Simulation summary

- Ba3 Ca1 S9 U2 [P-3m1]: r2SCAN+rVV10 average QTAIM atomic volume of Ba 30.1 Å3, average QTAIM atomic volume of Ca 11.8 Å3, average QTAIM atomic volume of U 17.5 Å3, average QTAIM atomic volume of S 31.4 Å3
- orthorhombic Ag2SO4 [Fddd]: r2SCAN ΔE_f -0.99 eV per atom [lab value: formation enthalpy -716 kJ/mol, or -1.06 eV/atom (298.15 K, evaluated thermochemical table)]